r²SCAN run on Cu2GeS3 (Cmc21) finished: formation energy relative to the convex hull = 16 meV atom⁻¹, cohesive energy Ec = 3.82 eV/atom, theoretical density = 4.48 g cm⁻³ [lab value: Cu2GeS3 (tetragonal ZnS-type): density = 4.43 g/cm³ (X-ray)]
r2SCAN and r2SCAN+rVV10 run on BaSrMgAs2 (barium strontium magnesium arsenide) (Cmc21) finished: max. polar LO freq. = 287 cm⁻¹
r²SCAN run on CaHfSi2O7 (C2) finished: shortest Si–O bond length = 1.61 Å, shortest Hf–O bond length = 2.06 Å, shortest Ca–O bond length = 2.27 Å
r2SCAN with spin–orbit coupling run on LuYO2(O2) (Cm), electrons finished: Seebeck coefficient S at T = 300 K and doping concentration 1e+18 cm⁻³ = -761 μV/K, Seebeck coefficient S at T = 300 K and doping concentration 1e+19 cm⁻³ = -562 μV/K, Seebeck coefficient S at T = 300 K and doping concentration 1e+20 cm⁻³ = -364 μV/K, Seebeck coefficient S at T = 300 K and doping concentration 1e+21 cm⁻³ = -170 μV/K
r²SCAN run on Li3Ba2TaN4 (lithium barium tantalum nitride) (C2/c) finished: enthalpy of formation = -1.03 eV/atom
r2SCAN+U run on SrMn7O12 (strontium manganese oxide) (Im-3) finished: strontium phonon band centre = 155 cm⁻¹, manganese phonon band centre = 272 cm⁻¹, oxygen phonon band centre = 396 cm⁻¹
PBEsol on HSE06 bands with spin–orbit coupling run on zinc-blende CdSe (F-43m), holes finished: ħω_max = 25 meV
r²SCAN run on Cu2Cr3GeS8 (R-3m), calculated at 300 K (remark: metallic, and in good metals electrons carry most of the heat; the lattice part leaves out scattering by electrons, so may be too high) finished: lattice thermal conductivity κL in the a direction = 13 W/(m·K), lattice thermal conductivity κl in the b direction = 13 W/(m·K), lattice thermal conductivity along the c axis = 13 W/(m·K)
r²SCAN run on MgO (magnesium oxide) (P63/mmc) finished: enthalpy of formation = -2.93 eV/atom [lab value: MgO (Fm-3m): formation enthalpy = -601.7 kJ/mol (298 K, Kubaschewski thermochemical tables)]
r²SCAN run on Ho(SeO3)F (P21/c) finished: square root of the a-axis mean-square displacement of Ho at 298 K = 0.068 Å, u_rms(Ho) along b at 298 K = 0.074 Å, r.m.s. amplitude of thermal vibration of Ho along the c-axis at T = 298 K = 0.072 Å, square root of the a-axis mean-square displacement of Se at 298 K = 0.068 Å, u_rms(Se) along b at 298 K = 0.074 Å, r.m.s. amplitude of thermal vibration of Se along the c-axis at T = 298 K = 0.081 Å
r2SCAN with spin–orbit coupling run on BeAs2 (beryllium arsenide) (C2/c), conduction electrons (remark: The undoped crystal's own electrons and holes change the coefficient by 10 μV/K or more up to 10¹⁸ per cm³ at 600 K and up to 10¹⁹ at 900 K, and the second set's often at heavier doping and lower temperature too. Those values hang on the gap, and on giving electrons and holes the same relaxation time. r2SCAN usually makes a gap too narrow. HSE06 gives these bands a gap of 0.92 eV) finished: Seebeck coefficient S at T = 900 K and doping concentration 1e+18 cm⁻³ = -62 μV/K, Seebeck coefficient S at T = 900 K and doping concentration 1e+19 cm⁻³ = -387 μV/K, Seebeck coefficient S at T = 900 K and doping concentration 1e+20 cm⁻³ = -282 μV/K, Seebeck coefficient S at T = 900 K and doping concentration 1e+21 cm⁻³ = -114 μV/K
r²SCAN run on Zn2(SeO3)F2 (Pnma) finished: zinc phonon band centre = 177 cm⁻¹, selenium phonon band centre = 265 cm⁻¹, oxygen phonon band centre = 446 cm⁻¹, fluorine phonon band centre = 275 cm⁻¹